Experiment gives BP (F-43m) a smallest direct gap of 4.25 eV (film, photo- and electroreflectance). r2SCAN meta-GGA gives zinc-blende BP [F-43m] a computed smallest valence-to-conduction band gap at the same k-point of 3.646 eV.
DFT (PBE) predicts that a freestanding sheet of HfTiSe₂Te₂ has an average nearest-neighbor distance ⟨dNN⟩ of 2.680 angstrom, a distance between the outermost atomic planes of 3.727 angstrom, a unit-cell edge length a of 3.726 angstrom, a unit-cell edge length b of 6.512 angstrom and an average nearest-neighbor distance at the 6-coordinate Ti site of 2.670 angstrom.